Computed values

Within r2SCAN, AgGa8Al2 (#123) is found to have an unscreened Drude plasma frequency ħω_p of 9.05 eV, a minimum unscreened ħω_p over polarizations of 7.16 eV, a lowest plasmon frequency of 13.86 eV, a −Re(ε)/Im(ε) at a wavelength of 633 nm of 1.9, a total solar absorptance of an opaque surface of 12 % and a daylight transmittance of a 10 nm film of 8 %.
V4AuZnC2 (P-6m2) was studied in r2SCAN, where its unscreened Drude plasma frequency ħω_p equals 2.92 eV, its minimum unscreened ħω_p over polarizations equals 2.81 eV, its lowest plasmon frequency equals 12.50 eV, its total solar absorptance of an opaque surface equals 41 %, its daylight transmittance of a 10 nm film equals 17 % and its spectral width of the hyperbolic regime equals 0.00 eV.
La2Pd2Ga (#71) was studied in r2SCAN, where its unscreened Drude plasma frequency ħω_p equals 3.80 eV, its minimum unscreened ħω_p over polarizations equals 3.62 eV, its lowest plasmon frequency equals 11.17 eV, its −Re(ε)/Im(ε) at a wavelength of 633 nm equals 0.17, its total solar absorptance of an opaque surface equals 43 % and its daylight transmittance of a 10 nm film equals 30 %.
Pd8SnSb2 (#12) was studied in r2SCAN, where its unscreened Drude plasma frequency ħω_p equals 4.76 eV, its minimum unscreened ħω_p over polarizations equals 4.08 eV, its −Re(ε)/Im(ε) at a wavelength of 633 nm equals 0.31, its total solar absorptance of an opaque surface equals 38 %, its daylight transmittance of a 10 nm film equals 28 % and its spectral width of the hyperbolic regime equals 0.00 eV.
Within r2SCAN, HfZr2RhAu2Al3 (#38) is found to have an unscreened Drude plasma frequency ħω_p of 2.87 eV, a minimum unscreened ħω_p over polarizations of 2.11 eV, a lowest plasmon frequency of 15.77 eV, a total solar absorptance of an opaque surface of 46 %, a daylight transmittance of a 10 nm film of 26 % and a spectral width of the hyperbolic regime of 0.00 eV.
NiAl (#12) was studied in r2SCAN, where its unscreened Drude plasma frequency ħω_p equals 4.92 eV, its minimum unscreened ħω_p over polarizations equals 3.31 eV, its lowest plasmon frequency equals 17.84 eV, its −Re(ε)/Im(ε) at a wavelength of 633 nm equals 0.36, its total solar absorptance of an opaque surface equals 40 % and its daylight transmittance of a 10 nm film equals 37 %.
FeCoGaSi (F-43m) was studied in r2SCAN, where its unscreened Drude plasma frequency ħω_p equals 3.76 eV, its lowest plasmon frequency equals 20.99 eV, its total solar absorptance of an opaque surface equals 49 %, its daylight transmittance of a 10 nm film equals 27 % and its interband ε2 averaged over 800–2500 nm equals 24.
Within r2SCAN, BaPd4Si12 (#204) is found to have an unscreened Drude plasma frequency ħω_p of 3.89 eV, a lowest plasmon frequency of 15.74 eV, a total solar absorptance of an opaque surface of 36 %, a daylight transmittance of a 10 nm film of 22 % and an interband ε2 averaged over 800–2500 nm of 51.
HgSnPo (#129) was studied in r²SCAN+rVV10, where its unscreened Drude plasma frequency ħω_p equals 1.90 eV, its minimum unscreened ħω_p over polarizations equals 1.83 eV, its lowest plasmon frequency equals 12.92 eV, its −Re(ε)/Im(ε) at a wavelength of 633 nm equals 0.19, its total solar absorptance of an opaque surface equals 35 % and its daylight transmittance of a 10 nm film equals 16 %.
Mg8Rh2In (#12) was studied in r2SCAN, where its unscreened Drude plasma frequency ħω_p equals 4.70 eV, its minimum unscreened ħω_p over polarizations equals 4.28 eV, its lowest plasmon frequency equals 10.67 eV, its −Re(ε)/Im(ε) at a wavelength of 633 nm equals 0.86, its total solar absorptance of an opaque surface equals 28 % and its daylight transmittance of a 10 nm film equals 24 %.
pyrochlore Gd2Ir2O7 was studied in r2SCAN, where its unscreened Drude plasma frequency ħω_p equals 1.56 eV, its lowest plasmon frequency equals 1.27 eV, its transparency window width above the plasmon energy equals 0.00 eV, its total solar absorptance of an opaque surface equals 77 %, its daylight transmittance of a 10 nm film equals 93 % and its interband ε2 averaged over 800–2500 nm equals 6.5.
Within r2SCAN, Ir2Zn6Ga (#12) is found to have an unscreened Drude plasma frequency ħω_p of 5.58 eV, a minimum unscreened ħω_p over polarizations of 4.73 eV, a lowest plasmon frequency of 15.80 eV, a total solar absorptance of an opaque surface of 41 %, a daylight transmittance of a 10 nm film of 25 % and a spectral width of the hyperbolic regime of 0.00 eV.
Pt9In2Al (P4/mmm) was studied in r2SCAN, where its unscreened Drude plasma frequency ħω_p equals 4.42 eV, its minimum unscreened ħω_p over polarizations equals 3.84 eV, its lowest plasmon frequency equals 22.97 eV, its total solar absorptance of an opaque surface equals 39 %, its daylight transmittance of a 10 nm film equals 11 % and its spectral width of the hyperbolic regime equals 0.00 eV.
Within r2SCAN, Sc4SiTeSe2 (#10) is found to have an unscreened Drude plasma frequency ħω_p of 3.69 eV, a minimum unscreened ħω_p over polarizations of 2.84 eV, a lowest plasmon frequency of 17.54 eV, a total solar absorptance of an opaque surface of 58 %, a daylight transmittance of a 10 nm film of 42 % and a spectral width of the hyperbolic regime of 0.22 eV.
YPt5Al (#123) was studied in r2SCAN, where its unscreened Drude plasma frequency ħω_p equals 4.80 eV, its minimum unscreened ħω_p over polarizations equals 4.01 eV, its total solar absorptance of an opaque surface equals 42 %, its daylight transmittance of a 10 nm film equals 16 %, its spectral width of the hyperbolic regime equals 0.00 eV and its interband ε2 averaged over 800–2500 nm equals 25.
Within r2SCAN, Zr3Pd3Zn2 (#193) is found to have an unscreened Drude plasma frequency ħω_p of 3.31 eV, a minimum unscreened ħω_p over polarizations of 2.88 eV, a lowest plasmon frequency of 13.00 eV, a total solar absorptance of an opaque surface of 41 %, a daylight transmittance of a 10 nm film of 20 % and a spectral width of the hyperbolic regime of 0.00 eV.
MnNiAs (#216) was studied in r2SCAN, where its unscreened Drude plasma frequency ħω_p equals 4.95 eV, its lowest plasmon frequency equals 1.33 eV, its transparency window width above the plasmon energy equals 0.00 eV, its total solar absorptance of an opaque surface equals 52 %, its daylight transmittance of a 10 nm film equals 36 % and its interband ε2 averaged over 800–2500 nm equals 11.
YMgZn17 (#160) was studied in r2SCAN, where its unscreened Drude plasma frequency ħω_p equals 4.26 eV, its minimum unscreened ħω_p over polarizations equals 4.16 eV, its lowest plasmon frequency equals 12.31 eV, its −Re(ε)/Im(ε) at a wavelength of 633 nm equals 0.22, its total solar absorptance of an opaque surface equals 27 % and its daylight transmittance of a 10 nm film equals 10 %.
Within r2SCAN, BaIr6Ga12 (R-3m) is found to have an unscreened Drude plasma frequency ħω_p of 3.41 eV, a minimum unscreened ħω_p over polarizations of 2.93 eV, a lowest plasmon frequency of 15.20 eV, a total solar absorptance of an opaque surface of 48 %, a daylight transmittance of a 10 nm film of 25 % and a spectral width of the hyperbolic regime of 0.00 eV.
Within r2SCAN, Cs4AuSe (#141) is found to have an unscreened Drude plasma frequency ħω_p of 1.16 eV, a minimum unscreened ħω_p over polarizations of 0.72 eV, a lowest plasmon frequency of 1.15 eV, a transparency window width above the plasmon energy of 1.40 eV, a total solar absorptance of an opaque surface of 80 % and a daylight transmittance of a 10 nm film of 94 %.
La2Ni3AuSn4 (P-4m2) was studied in r2SCAN, where its unscreened Drude plasma frequency ħω_p equals 4.46 eV, its minimum unscreened ħω_p over polarizations equals 3.99 eV, its lowest plasmon frequency equals 13.69 eV, its −Re(ε)/Im(ε) at a wavelength of 633 nm equals 0.04, its total solar absorptance of an opaque surface equals 45 % and its daylight transmittance of a 10 nm film equals 33 %.
Ti5Ga11 (#99) was studied in r2SCAN, where its unscreened Drude plasma frequency ħω_p equals 3.42 eV, its minimum unscreened ħω_p over polarizations equals 1.84 eV, its lowest plasmon frequency equals 15.35 eV, its total solar absorptance of an opaque surface equals 44 %, its daylight transmittance of a 10 nm film equals 17 % and its spectral width of the hyperbolic regime equals 0.00 eV.
Within r2SCAN, La2Zn5In3 (#72) is found to have an unscreened Drude plasma frequency ħω_p of 4.12 eV, a minimum unscreened ħω_p over polarizations of 3.80 eV, a lowest plasmon frequency of 12.16 eV, a −Re(ε)/Im(ε) at a wavelength of 633 nm of 0.10, a total solar absorptance of an opaque surface of 40 % and a daylight transmittance of a 10 nm film of 22 %.
Within r2SCAN, Ba2ZnAl4Ge3 (#115) is found to have an unscreened Drude plasma frequency ħω_p of 4.50 eV, a minimum unscreened ħω_p over polarizations of 1.39 eV, a lowest plasmon frequency of 12.55 eV, a total solar absorptance of an opaque surface of 40 %, a daylight transmittance of a 10 nm film of 21 % and a spectral width of the hyperbolic regime of 0.26 eV.
CaAgGe2 (#62) was studied in r2SCAN, where its unscreened Drude plasma frequency ħω_p equals 3.33 eV, its minimum unscreened ħω_p over polarizations equals 2.15 eV, its lowest plasmon frequency equals 13.92 eV, its total solar absorptance of an opaque surface equals 52 %, its daylight transmittance of a 10 nm film equals 29 % and its spectral width of the hyperbolic regime equals 0.00 eV.
ScZr3Zn4 (P4/mmm) was studied in r2SCAN, where its unscreened Drude plasma frequency ħω_p equals 2.61 eV, its minimum unscreened ħω_p over polarizations equals 2.29 eV, its lowest plasmon frequency equals 14.80 eV, its total solar absorptance of an opaque surface equals 46 %, its daylight transmittance of a 10 nm film equals 19 % and its spectral width of the hyperbolic regime equals 0.00 eV.
Ca5Mg2Al (Pbam) was studied in r2SCAN, where its unscreened Drude plasma frequency ħω_p equals 2.82 eV, its minimum unscreened ħω_p over polarizations equals 2.58 eV, its lowest plasmon frequency equals 9.72 eV, its −Re(ε)/Im(ε) at a wavelength of 633 nm equals 1.1, its total solar absorptance of an opaque surface equals 29 % and its daylight transmittance of a 10 nm film equals 47 %.
IrZn2Si (P63/mmc) was studied in r2SCAN, where its unscreened Drude plasma frequency ħω_p equals 5.70 eV, its minimum unscreened ħω_p over polarizations equals 2.59 eV, its lowest plasmon frequency equals 18.14 eV, its total solar absorptance of an opaque surface equals 50 %, its daylight transmittance of a 10 nm film equals 38 % and its spectral width of the hyperbolic regime equals 0.26 eV.
bcc Cu was studied in r2SCAN, where its unscreened Drude plasma frequency ħω_p equals 9.33 eV, its lowest plasmon frequency equals 12.51 eV, its interband absorption onset energy equals 1.46 eV, its −Re(ε)/Im(ε) at a wavelength of 633 nm equals 1.5, its total solar absorptance of an opaque surface equals 18 % and its daylight transmittance of a 10 nm film equals 39 %. Experiment gives Cu (Fm-3m) a plasma energy of 8.8 eV (Drude fit to optical data).
Ca4AgIn3 (P4/mmm) was studied in r2SCAN, where its unscreened Drude plasma frequency ħω_p equals 5.62 eV, its minimum unscreened ħω_p over polarizations equals 5.05 eV, its lowest plasmon frequency equals 10.57 eV, its −Re(ε)/Im(ε) at a wavelength of 633 nm equals 0.98, its total solar absorptance of an opaque surface equals 31 % and its daylight transmittance of a 10 nm film equals 44 %.
Within r2SCAN, LaSc2Ge4 (#71) is found to have an unscreened Drude plasma frequency ħω_p of 2.32 eV, a minimum unscreened ħω_p over polarizations of 1.98 eV, a lowest plasmon frequency of 14.74 eV, a total solar absorptance of an opaque surface of 50 %, a daylight transmittance of a 10 nm film of 31 % and a spectral width of the hyperbolic regime of 0.00 eV.
Within r2SCAN, ScTiRuIr (#216) is found to have an unscreened Drude plasma frequency ħω_p of 2.24 eV, a lowest plasmon frequency of 13.44 eV, a total solar absorptance of an opaque surface of 43 %, a daylight transmittance of a 10 nm film of 21 % and an interband ε2 averaged over 800–2500 nm of 42.